Simulation summary

* yttrium nickel borocarbide in I4/mmm: DFT-r2SCAN a-axis resistivity at 300 K 31 μΩ cm, c-axis resistivity at 300 K 43 μΩ cm; vs measured: resistivity = 36 μΩ cm (single crystal, 300 K)
* ScTe4 in P4/mcc: DFT-r2SCAN a-axis resistivity at 300 K 57 μΩ cm, c-axis resistivity at 300 K 1700 μΩ cm